DFT results

Crystal & Symmetry & Case & measured & Functional & Result \\
\hline
Tl3VS4 & I-43m & - & band gap = 1.8 eV & r²SCAN0 & calculated band gap 3.5 eV \\
wurtzite indium arsenide (10-10) & No. 186 & 11.2 Å thick film & InAs (wurtzite, P63mc): band gap = 0.44 eV (nanostructure, 300 K, polarized photocurrent spectroscopy) & PBE+D3(BJ) & calculated band gap 0.6 eV \\
Li2AgAu5 & C222 & - & - & LDA & cell volume per atom 16 Å3/atom \\
monoclinic GaAlSb2 & No. 6 & neutral Li in an interstitial position, supercell size: 24 atoms & - & PBEsol & max. displacement of host atoms 0.109 Å \\